DFT results

the indium tin telluride InSnTe (space group #166) was studied in r²SCAN+rVV10, where its formation energy equals -0.28 eV per atom.
the strontium indium phosphide Sr3In2P4 (space group #58) (temperature: 600, carriers: holes, doping: 19) was studied in AMSET, without screening, in r²SCAN with spin-orbit coupling, where its mobility of holes at 600 K by AMSET equals 15 cm²/(V s), its Seebeck coefficient with 10¹⁹ holes per cm³ at 600 K by AMSET equals 354 μV/K and its peak power factor with holes at 600 K by AMSET equals 5.4 μW/(cm K²).
BeZnSi2P4 (space group I-4) (temperature: 300, grain: 20, mass of: Zn, mass: 112.4) was studied in Boltzmann equation in r²SCAN, with Zn's mass set to 112.4, where its mean lattice thermal conductivity at 300 K by the Boltzmann equation in r2SCAN, with one element's mass changed equals 30.28 W/(m K), its lattice thermal conductivity in its best direction at 300 K by the Boltzmann equation in r2SCAN, with one element's mass changed equals 31.32 W/(m K), its lattice thermal conductivity in its worst direction at 300 K by the Boltzmann equation in r2SCAN, with one element's mass changed equals 28.19 W/(m K), its ratio of the best direction's lattice thermal conductivity to the worst's at 300 K by the Boltzmann equation in r2SCAN, with one element's mass changed equals 1.11, its mean lattice thermal conductivity with one isotope of each element at 300 K by the Boltzmann equation in r2SCAN, with one element's mass changed equals 32.43 W/(m K) and its mean width of the phonons, as a share of their frequency, at 300 K by the Boltzmann equation in r2SCAN, with one element's mass changed equals 0.39 %.
the magnesium molybdenum oxide MgMo2O4 (space group #227) was studied in Meep, on r²SCAN+U with the gap of HSE06, where its wire-grid extinction ratio at 248 nm equals 6.7 dB and its wire-grid transmittance at 248 nm equals 77 %.
Within r2SCAN, the titanium nitride Ti4N5 (space group #87) (wavelength: 633, thickness: 10) is found to have a redness a* of -2, a yellowness b* of 6, a chroma C* of 6, a share of sunlight that a flat surface absorbs of 60 %, a transmittance of daylight through a film 10 nm thick of 36 % and a width of the hyperbolic range of photon energy of 0.00 eV.
the calcium iridium phosphide CaIr2P2 (space group #154) was studied in HSE06, where its calculated least direct gap equals 0.75 eV.
Ag3PS4 (space group Pmn21) was studied in r²SCAN+rVV10, where its formation energy equals -0.25 eV per atom.
wurtzite-derived Zn2SbN3 (space group Cmc21) was studied in r2SCAN, where its density equals 6.32 g/cm³, its energy above competing phases equals 64 meV/atom and its cohesive energy equals 3.29 eV/atom.
Within r2SCAN, LiRhSnO4 (space group Imma) is found to have a lattice thermal conductivity in its best direction at 300 K by the Boltzmann equation in r2SCAN of 22.57 W/(m K).
intermetallic Ba2PdZn (space group #160) was studied in rev-vdW-DF2, where its density equals 5.06 g/cm³, its energy above competing phases equals -20 meV/atom and its states at Fermi level equals 0.58 per eV per atom.
A (1 3 0)-oriented surface of magnesium cadmium oxide Mg2CdO3 (space group #71) was studied in r²SCAN+rVV10, where its surface energy equals 1.09 J/m².
the copper mercury selenide CuHg3Se4 (space group #121) was studied in PBEsol, where its formation energy equals -0.16 eV per atom.
CsCl-type NiSi was studied in anisotropic Eliashberg theory in r²SCAN, where its superconducting temperature by anisotropic Eliashberg theory in r2SCAN, with any correction for spin-orbit coupling equals 1.1 K.
A (1 1 1)-oriented surface of potassium thallium molybdenum fluoride KTl2MoF6 (space group #225) was studied in r²SCAN+U (remark: perhaps lowered by a distortion), where its surface energy equals 0.28 J/m².
Within HSE06, ordered In0.5Ga0.5O (space group #166) is found to have a free path beyond which half of the heat is carried at 300 K by the Boltzmann equation in HSE06 of 38.6 nm and a share of the heat-carrying phonons' scattering that is by four-phonon collisions at 300 K by the Boltzmann equation in HSE06 of 7.6 %.
Within r2SCAN, V6SiC3 (space group #11) is found to have a ratio of the second-greatest to the greatest of the three principal plasma energies of 0.88, a share of sunlight that a flat surface absorbs of 42 %, a transmittance of daylight through a film 10 nm thick of 21 %, a plasmonic quality −ε1/ε2 at 633 nm of 0.01, a reflectance at 633 nm of 57 % and a contrast of the reflectance between polarisations at 633 nm of 2 points.
Within r2SCAN, the (11-26) surface of ThZr2Co9 (space group R-3m) is found to have a surface energy of 2.09 J/m².
SrGa2P2 (space group R-3m) was studied in evGW0 from r²SCAN, where its least direct gap by evGW0 equals 1.19 eV.
the lanthanum titanium nitride LaTi2N2 (space group #71) was studied in r2SCAN, where its formation energy equals -1.52 eV per atom.
The (001) surface of ZrTaC2 (space group I41/amd) was studied in r2SCAN, where its work function equals 3.39 eV.
SnTe5 (space group C2) was studied in r²SCAN+rVV10, where its net magnetic moment equals 0.00 μB per atom.
the copper titanium selenide Cu4TiSe4 (space group #121) was studied in r²SCAN+rVV10 with independent particles and HSE06's gap, at long wavelengths, where its long-wave birefringence by independent particles equals 0.030 and its long-wave refractive index by independent particles equals 3.02.
Within r²SCAN+rVV10, FeSi4P4 (space group #1) is found to have a density of 3.41 g/cm³, an energy above competing phases of -38 meV/atom and a cohesive energy of 4.55 eV/atom.
Within r2SCAN, Li8RhO6 (space group R-3) is found to have a volume of 8.3 Å³ per atom.
The (100) surface of Rb2KAlF6 (space group Fm-3m) was studied in r2SCAN, where its surface energy equals 0.45 J/m².
trigonal Y2O2S was studied in r2SCAN, where its formation energy equals -3.52 eV per atom.
the praseodymium beryllium silicide Pr3Be4Si4 (space group #71) was studied in r²SCAN, with independent particles, where its film's extinction coefficient k at 193 nm equals 2.35, its film's refractive index n at 193 nm equals 1.39 and its thickness for an optical density of 3 at 193 nm equals 47 nm.
Within r2SCAN, the holmium cobalt silicide Ho2Co12Si7 (space group #174) is found to have a volume of 12.3 Å³ per atom.
A (1 2 0)-oriented surface of molybdenum beryllium boride Mo2BeB (space group #38) was studied in r2SCAN, where its surface energy equals 3.63 J/m².
In the lab, Cs2SnSe3 (C2/m) shows a volume of 41.20 Å³/atom (diffraction). Cs2SnSe3 (space group C2/m) was studied in r2SCAN, where its volume equals 41.2 Å³ per atom.
the lanthanum copper antimonide La3Cu3Sb4 (space group #220) was studied in r2SCAN, where its formation energy equals -0.95 eV per atom.
Within ensemble Monte Carlo (on r²SCAN's valleys corrected by HSE06), ordered Mg0.25Cd0.25Zn0.5Se (space group #121) is found to have a mean velocity of electrons over their first 50 nm at 100 kV/cm of 2.92 10⁷ cm/s and a drift velocity of electrons at 100 kV/cm of 1.08 10⁷ cm/s.